Calculated properties

Formula & Space group & System & Method & Remark & Result & experimental value \\
\hline
tetragonal LiBiTi$_{2}$O$_{6}$ & #123 & - & SevenNet-0+D3(BJ) (machine-learned potential) & - & E$_{f}$ -2.4 eV/atom & - \\
C40 WSi$_{2}$ & - & - & PBE & - & a 4.614 Å; lattice parameter c 6.646 Å; crystal density 9.757 g/cm^3; average nearest-neighbor distance 2.579 Å; minimum W–neighbor distance d$_{min}$ 2.591 Å & a = 4.614, c = 6.414 Å (hexagonal), density = 10.12 g/cm³ (CrSi2 type (C40), X-ray density) \\
rock-salt VN & Fm-3m & - & PBE & - & atomic volume 9 Å³ per atom & volume = 8.77 Å³/atom (diffraction) \\
tetragonal MgF$_{2}$ & #136 & on the lattice of MnF2 & PBEsol & - & bulk modulus B$_{0}$ 41 GPa & unstrained MgF2 (rutile, P42/mnm): bulk modulus = 99.6 GPa (isothermal, converted from adiabatic, ultrasonic) \\
tetragonal CuTlO$_{2}$ & #123 & at 12 GPa, started as P4/mmm & PBE & - & a 3.906 Å; lattice parameter c 3.193 Å; crystal density 10.22 g/cm^3; average nearest-neighbor distance 2.096 Å; minimum Cu–neighbor distance d$_{min}$ 1.953 Å & - \\
orthorhombic Ca$_{2}$NiF$_{6}$ & #64 & - & PBE+U & - & E$_{f}$ -3.6 eV/atom & - \\
trigonal HfGeSn$_{3}$S$_{5}$Se$_{5}$ & #156 & - & PET-OMat-S+D3(BJ) (machine-learned potential) & - & atomic volume 23 Å³ per atom & - \\
Pb3TiF10 & Pmmm & - & LDA & doubtful & average electron effective mass 6.91 m₀ & - \\
TiSeTe & - & 2D slab & PET-OMAD-S (machine-learned potential) & - & mean in-plane stiffness (2D Young's modulus) 34.05 N/m & - \\
Co2Ni2Cu & R-3m & - & RPBE & - & net magnetization 0.9 μB per atom & - \\
trigonal LaScO$_{3}$ & #156 & - & SevenNet-0 (machine-learned potential) & doubtful: the cell is unstable against strain in DFT & elastic stiffness constant C$_{11}$ 148.1 GPa; elastic stiffness constant C$_{12}$ 146.8 GPa; elastic stiffness constant C$_{13}$ 52.14 GPa; elastic stiffness constant C$_{33}$ 96.04 GPa; elastic stiffness constant C$_{44}$ 42.04 GPa & - \\
monoclinic CrTiCN & #8 & +1% biaxial strain in the (001) plane & PBEsol & - & average DOS within approximately ±0.4 eV of the Fermi level 0.380 states/eV per atom; largest on-site spin moment 1.546 μ_B; strain energy 3.201 meV/atom; mean biaxial stress (tension positive) 5.885 GPa & - \\
rhombohedral B$_{6}$Sb & #166 & - & PET-OMAD-S (machine-learned potential) & - & Voigt–Reuss–Hill shear modulus 124.5 GPa; VRH-averaged elastic modulus E 295.5 GPa; elastic stiffness constant C$_{11}$ 358.8 GPa; elastic stiffness constant C$_{12}$ 121.0 GPa; elastic stiffness constant C$_{13}$ 40.91 GPa; elastic stiffness constant C$_{33}$ 307.5 GPa & - \\
cubic Fe$_{3}$HgC & #221 & - & PBE & without LO-TO splitting & maximum zone-center phonon frequency (no LO-TO splitting) 572 cm-1 & - \\
InAlPAs & P3m1 & on the lattice of InGaPAs & LDA & without LO-TO splitting & maximum zone-center phonon frequency (no LO-TO splitting) 414 cm-1 & - \\
Na2ZnSnO4 & P1 & - & PBEsol & doubtful & harmonic average of the effective mass of holes over crystal directions 1.775 m₀ & - \\
CdZnS2 & P-4m2 & on the lattice of CdZnSe2 & PBE+D4+SOC & without LO-TO splitting & maximum zone-center phonon frequency (no LO-TO splitting) 252 cm-1 & - \\
rhombohedral GaAlO$_{3}$ & #146 & - & MACE-MPA-0 (machine-learned potential) & - & E$_{f}$ -2.6 eV/atom & - \\
Pt2Ni2GeSi3 & Pm & - & AM05 & doubtful: it includes the strain energy of another functional's geometry & E$_{f}$ -0.6 eV/atom & - \\
GaP & - & +2.4% biaxial strain in the (001) plane & r²SCAN+D3(BJ) & - & atomic volume 21 Å³ per atom & unstrained GaP (F-43m): volume = 20.24 Å³/atom (diffraction) \\
trigonal LaLuO$_{3}$ & #156 & +2% uniaxial strain along [0001], other dimensions held & PBEsol & - & computed bandgap 4.0 eV & LaLuO3 (Pnma): optical gap = 5.6 eV (at an unstated temperature, on a single crystal) \\
pyrite-type NiS2 & Pa-3 & - & WC & - & average DOS within approximately ±0.4 eV of the Fermi level 0.702 states/eV per atom & - \\
tetragonal CoPdSi$_{2}$ & #123 & - & PBEsol & - & crystal density 7.613 g/cm^3; average nearest-neighbor distance 2.455 Å; a 2.811 Å; lattice parameter c 6.114 Å; average of the 14 shortest interatomic distances from the Pd site 2.741 Å & - \\
tetragonal AgNi$_{3}$Al$_{4}$ & #123 & - & rSCAN & doubtful: it includes the strain energy of another functional's geometry & E$_{f}$ -0.5 eV/atom & - \\
tetragonal Ti$_{5}$CN$_{4}$ & #87 & +1.6% biaxial strain in the (001) plane & PBEsol & - & atomic volume 10 Å³ per atom & - \\
tetragonal Ba$_{2}$ZrTiO$_{6}$ & #123 & - & SevenNet-l3i5 (machine-learned potential) & - & atomic volume 14 Å³ per atom & - \\
MnFe2Pd2Ni7 & Pmm2 & -1.6% uniaxial strain along [010] & SevenNet-l3i5 (machine-learned potential) & - & strain energy 1.187 meV/atom; uniaxial stress (tension positive) -1.942 GPa & - \\
tetragonal B$_{2}$NP & #115 & - & PBEsol & - & E$_{f}$ -0.5 eV/atom & - \\
orthorhombic AlNbO$_{4}$ & #44 & +3% biaxial strain in the (001) plane & PBE & - & a 3.935 Å; unit-cell parameter b 6.211 Å; lattice parameter c 8.443 Å; crystal density 2.959 g/cm^3; average nearest-neighbor distance 1.841 Å; minimum first-shell coordination distance d$_{min}$ of Al 1.794 Å & - \\
InAgSi2O6 & I-42m & - & PBE & - & atomic volume 9 Å³ per atom & - \\
trigonal TaNbN$_{2}$ & #156 & at 5 GPa & PBEsol & - & computed bandgap 0.0 eV & - \\
monoclinic Cd2SeSO8 & Pm & - & HSE06@PBE & - & computed bandgap 4.0 eV & - \\